Simulation summary

- Ag1 Ga1 O1 S1 (P21/c): HSE06 net spin moment 0.00 μB per atom
- scheelite-type CaMoO4 (I41/a): r2SCAN volume per atom 13.0 Å³ per atom [measured: volume = 12.99 Å³/atom (298 K, diffraction)]
- BaMgSi (P4/nmm), gap: HSE06: r²SCAN, with independent particles thickness giving an optical density (OD) of 3 at a wavelength of 193 nm 64 nm, thin-film refractive index (n) at λ = 193 nm 0.72, k (film, λ = 193 nm) 1.82
- AgBSeS (Cc): HSE06 lattice thermal conductivity κa at 300 K (Boltzmann transport, HSE06 hybrid functional) 1.71 W/m-K, lattice thermal conductivity along the b axis at 300 K from the Boltzmann transport equation with HSE06 1.37 W/m-K, c-axis lattice thermal conductivity at 300 K from the Boltzmann transport equation with HSE06 1.51 W/m-K, phonon MFP at 50% of cumulative κL at 300 K from the HSE06 Boltzmann transport equation 7.1 nm, average lattice thermal conductivity without isotope scattering at 300 K from the Boltzmann transport equation using HSE06 1.52 W/m-K, four-phonon scattering fraction for heat-carrying phonons at 300 K (BTE, HSE06) 20.7 %
- Bi4Te3S3 (R3m): strained cells' levels (r²SCAN, without spin-orbit coupling) valence-band deformation potential 5.1 eV
- Bi4 Mg5 Nd1 (P-3m1): r2SCAN volume per atom 29.1 Å³ per atom
- Ag1 Ge1 La3 S7 (P63): r2SCAN volume per atom 23.3 Å³ per atom
- O26 Si4 Sr3 Ta6 (P-62m): r2SCAN volume per atom 13.5 Å³ per atom [measured: volume = 13.47 Å³/atom (diffraction)]
- alpha-Ni2P2O7 (P21/c): r²SCAN+U density 4.09 g/cm³, signed distance to the hull of all other phases (positive above) -11 meV per atom [measured: Ni2P2O7 (β, C2/m): density = 4.1698 g/cm³ (single crystal, 853 K, X-ray density, high-temperature Weissenberg X-ray)]
- Gd1 Li1 Te2 (R-3m): HSE06 theoretical VBM–CBM gap 1.29 eV
- B4 Ru1 Sc1 (Cmmm): r2SCAN density 5.56 g/cm³, signed distance to the hull of all other phases (positive above) 31 meV per atom, cohesive energy per atom 6.52 eV atom⁻¹, DOS at EF 0.19 per eV per atom
- β-Ge3N4 (P63/m), wavelength: 589: HSE06 with independent particles linear absorption coefficient at a wavelength of 589 nm from HSE06 hybrid-functional bands 0 per μm, independent-particle optical dielectric constant from the HSE06 band structure 4.21, constringence from HSE06 hybrid-functional bands 36.0
- Ca1 Mg14 Mn1 O16 (P4/mmm): r²SCAN+U K0 161 GPa
- Ga3AlP4 (I-42m): a fit to the RPA's screening (on r²SCAN's bands) range-separation parameter μ 1.23 Å⁻¹
- ilmenite-type NaBiO3: HSE06, with r²SCAN's spin-orbit correction theoretical photodiode Eg 2.68 eV
- C2 Cl5 Y4 (C2/m), spin polarization neglected: r2SCAN E_form -1.87 eV atom⁻¹
- Al2 Ba1 O8 Ti2 (P-3): r2SCAN volume per atom 16.4 Å³ per atom
- zircon LuVO4: HSE06 maximum directional lattice thermal conductivity κ_lat at T = 300 K (BTE with HSE06 force constants) 7.39 W/m-K
- N2 Se1 Th2 (P-3m1): r2SCAN E_form -2.20 eV atom⁻¹
- Cs2HgAlBr6 (Fm-3m): r²SCAN+rVV10, from the Fermi surface average plasma frequency 2.06 eV
- Cu4 Pd1 Sc1 (F-43m): r2SCAN density 8.37 g/cm³, signed distance to the hull of all other phases (positive above) -29 meV per atom, cohesive energy per atom 4.30 eV atom⁻¹, DOS at EF 0.71 per eV per atom
- Ag2 Pd5 Sb1(114) surface (I4/mmm): r2SCAN work function 4.77 eV
- B1 Mg1 Na1 O3(011) surface (C2/c): r2SCAN surface formation energy 0.92 J/m2
- Ge1 Na1 Ni2(0001) surface (P63/mmc), spin polarization neglected: r2SCAN surface formation energy 0.58 J/m2
- ordered PbZr0.75Ti0.25O3 (Pm): r2SCAN modulus of rigidity 52 GPa, E-modulus 138 GPa
- LiBO2 (I-42d): AMSET without the carriers' screening of phonons (r²SCAN's bands fitted to HSE06's, with spin-orbit coupling) AMSET-calculated electron mobility μe at 900 K 10 cm²/(V s), maximum n-type power factor at 900 K (AMSET) 2.4 μW/(cm K²), AMSET thermopower at n = 10¹⁹ cm⁻³ and T = 900 K -311 μV K⁻¹, maximum n-type thermoelectric figure of merit at 900 K for an assumed κL 0.18, AMSET electron mobility along the second-best axis at 900 K 9 cm²/(V s), inverse electron lifetime due to polar phonons in the impurity-free crystal at 900 K 314.0 per ps
- Mn1 O4 V1 (C2/c), double counting: following, bands: r2scan, kelvin: 600, wavelength: 633: r²SCAN+DMFT at 600 K with no U on the anions, paramagnetic, at long wavelengths long-wavelength index of refraction from dynamical mean-field theory 2.33
- chalcopyrite CuAlSe2: r2SCAN volume per atom 21.6 Å³ per atom [measured: volume = 21.54 Å³/atom (diffraction)]
- Nb5Te4 (I4/m): r2SCAN Fermi velocity (RMS average) 3.38 10⁵ m/s, plasma frequency for light polarized along a 2.47 eV, ωp,b 2.47 eV, plasma frequency for light polarized along c 3.16 eV
- B1 Ge2 V5 (I4/mcm): r²SCAN, for the best-conducting or the mean polarisation (remark: above a zero of ε1 at 1.02 eV that is too damped to count) first plasmon energy Ep (best-conducting or mean polarisation) 20.97 eV
- chalcopyrite-type BeSiP2: PBEsol, with HSE06's band energies weighted electron mobility μ(m*_DOS/me)^(3/2) 450 cm²/(V s), hole mobility weighted by the density-of-states effective mass to the power 3/2 360 cm²/(V s), in-plane hole mobility (ab plane of a tetragonal, trigonal or hexagonal crystal) 320 cm²/(V s), μe ∥ c in a uniaxial crystal 540 cm²/(V s), ambipolar mobility 407.3 cm²/(V s)
- Al1 Ge2 Li1 Sr2 (Ibam): r²SCAN+rVV10 density 4.09 g/cm³, signed distance to the hull of all other phases (positive above) -61 meV per atom, cohesive energy per atom 3.54 eV atom⁻¹, DOS at EF 0.04 per eV per atom